Calculated properties

Crystal, Symmetry, Case, Method, Result, experiment
NaNO2, Imm2, -, revTPSS, heat of formation -0.85 eV/atom, "formation enthalpy -359 kJ/mol (298 K, tabulated standard enthalpy)"
antifluorite K2Se, -, -, revTPSS, cell parameter a 7.730 Å, a = 7.692 Å (antifluorite)
ZnAl2O4 spinel, -, -, MS2, mean atomic volume 9.4 Å^3/atom, volume 9.44 Å³/atom (diffraction)
CsCl-type CsBr, Pm-3m, lattice parameters and atomic positions from r2SCAN+rVV10, QSGW with the vertex, calculated VBM–CBM gap 7.57 eV, "band gap 7.3 eV (CsCl type, mostly low-temperature values)"
Ca2N, R-3m, -, r2SCAN+D3, heat of formation -0.94 eV/atom, -
NaSi3BO8, P-1, -, DFT-HSE06, isotropic modulus of rigidity 49.9 GPa; E_iso 122 GPa; orientation-averaged Poisson's ratio 0.222; C11 227 GPa; C12 12.3 GPa; C13 48.8 GPa, -
spinel ZnCr2O4, -, -, DFT-HSE06, calculated VBM–CBM gap 4.59 eV, -
GaF3, R-3c, -, DFT-HSE06, cell parameter a 5.091 Å; c 13.095 Å, "a = 5.012, c = 12.99 Å (293 K, diffraction)"